With DFT (r2SCAN), we obtain for the (102) surface of GdCuS2 (P21/c) a VBM depth below vacuum of 4.78 eV.
In the lab, the (100) surface of SnSe (Pnma) shows an ionisation energy of 4.92 eV (orthorhombic (GeS-type, Pnma), (100) face, XPS secondary cut-off). Calculations on a (100)-oriented tin selenide surface (Pnma, No. 62) with r2SCAN+rVV10 yield a VBM depth below vacuum of 4.69 eV.
With r2SCAN+rVV10, we obtain for a (100)-oriented Hg$_{2}$BeTe$_{3}$ surface (Cmc2$_{1}$, No. 36) a VBM depth below vacuum of 5.22 eV.
With DFT (r2SCAN), we obtain for a (010)-oriented Ba$_{2}$Nb$_{2}$O$_{7}$ surface (P$\bar{1}$, No. 2) a VBM depth below vacuum of 6.78 eV.
Calculations on the (001) surface of KLiZnO2 (C2/m) with DFT (r2SCAN) yield a VBM depth below vacuum of 3.07 eV.
Calculations on a (100)-oriented KInTe$_{2}$ surface (I4/mcm, No. 140) with DFT (r2SCAN) yield a VBM depth below vacuum of 5.62 eV.
With r2SCAN+rVV10, we obtain for a (110)-oriented chalcopyrite silver gallium sulfide surface (I$\bar{4}$2d, No. 122) a VBM depth below vacuum of 6.27 eV.
Measurements on Fe2O3 (hematite (alpha, corundum type), R-3c) find an ionisation energy of 6.6 eV (film, photoelectron spectroscopy). With r2SCAN+U, we obtain for a (01$\bar{1}$2)-oriented α-ferric oxide surface a VBM depth below vacuum of 6.10 eV.
With DFT (r2SCAN), we obtain for a (120)-oriented MgZnO$_{2}$ surface (Pna2$_{1}$, No. 33) a VBM depth below vacuum of 5.73 eV.
Calculations on a (100)-oriented Rb$_{2}$BaO$_{2}$ surface (Pbcn, No. 60) with DFT (r2SCAN) yield a VBM depth below vacuum of 2.18 eV.
With r2SCAN+rVV10, we obtain for a (001)-oriented KCdAs surface (P4/nmm, No. 129) a VBM depth below vacuum of 1.95 eV.
With DFT (r2SCAN), we obtain for the (11-20) surface of ErInO3 (P63cm) (remark: 4f levels left out) a VBM depth below vacuum of 6.01 eV.
Calculations on a (110)-oriented TiSn$_{2}$O$_{4}$ surface (P4$_{2}$/mbc, No. 135) with r2SCAN+U yield a VBM depth below vacuum of 4.95 eV.
Calculations on a (100)-oriented sodium octahydrotriborate surface (Pmn2$_{1}$, No. 31) with r2SCAN+rVV10 yield a VBM depth below vacuum of 7.45 eV.
With DFT (r2SCAN), we obtain for a (211)-oriented LuCu$_{2}$O$_{4}$ surface (I4$_{1}$/a, No. 88) a VBM depth below vacuum of 4.94 eV.
With DFT (r2SCAN), we obtain for a (11$\bar{1}$)-oriented Rb$_{3}$GaO$_{3}$ surface (C2/m, No. 12) a VBM depth below vacuum of 2.97 eV.
With DFT (r2SCAN), we obtain for the (100) surface of Na2Y2O(BO3)2 (P21/c) a VBM depth below vacuum of 4.23 eV.
Calculations on the (112) surface of Zn2TeSe (P-4m2) with DFT (r2SCAN) yield a VBM depth below vacuum of 5.61 eV.
With r2SCAN+rVV10, we obtain for a (101)-oriented phosphorus sesquisulfide surface (Pnma, No. 62) a VBM depth below vacuum of 6.19 eV.
With r2SCAN+rVV10, we obtain for the (001) surface of SrO2 (I4/mmm) a VBM depth below vacuum of 5.11 eV.
Calculations on a (100)-oriented CoGeS surface (P2$_{1}$/c, No. 14) (no spin) with DFT (r2SCAN) yield a VBM depth below vacuum of 4.39 eV.
Calculations on a (001)-oriented Ag$_{2}$HgGeTe$_{4}$ surface (I$\bar{4}$2m, No. 121) with r2SCAN+rVV10 yield a VBM depth below vacuum of 5.06 eV.
Calculations on a (011)-oriented TlFeBr$_{3}$ surface (Pnma, No. 62) with r2SCAN+rVV10 yield a VBM depth below vacuum of 5.20 eV.
With DFT (r2SCAN), we obtain for a (0001)-oriented Ba$_{5}$Co$_{5}$O$_{14}$ surface (P$\bar{3}$m1, No. 164) a VBM depth below vacuum of 4.57 eV.
Calculations on a (11$\bar{2}$0)-oriented InAlS$_{3}$ surface (P6$_{1}$, No. 169) with r2SCAN+rVV10 yield a VBM depth below vacuum of 6.44 eV.
Calculations on a (10$\bar{1}$)-oriented Na$_{3}$Cu$_{2}$GaO$_{6}$ surface (C2/m, No. 12) with DFT (r2SCAN) yield a VBM depth below vacuum of 5.33 eV.
With DFT (r2SCAN), we obtain for a (11$\bar{2}$0)-oriented CdGaAsS surface (R3m, No. 160) a VBM depth below vacuum of 5.60 eV.
With r2SCAN+U, we obtain for a (001)-oriented Ca$_{4}$MnO$_{5}$ surface (I4/m, No. 87) a VBM depth below vacuum of 3.40 eV.
Calculations on the (110) surface of Ca5Ga6O14 (Cmc21) with DFT (r2SCAN) yield a VBM depth below vacuum of 6.00 eV.
With r2SCAN+rVV10, we obtain for a (001)-oriented Ge$_{2}$TeS surface (P2$_{1}$/m, No. 11) a VBM depth below vacuum of 4.38 eV.
With DFT (r2SCAN), we obtain for the (110) surface of Sr2PtN2 (I4/mmm) a VBM depth below vacuum of 2.81 eV.
With DFT (r2SCAN), we obtain for a (011)-oriented potassium orthonitrate surface (Pnma, No. 62) a VBM depth below vacuum of 3.07 eV.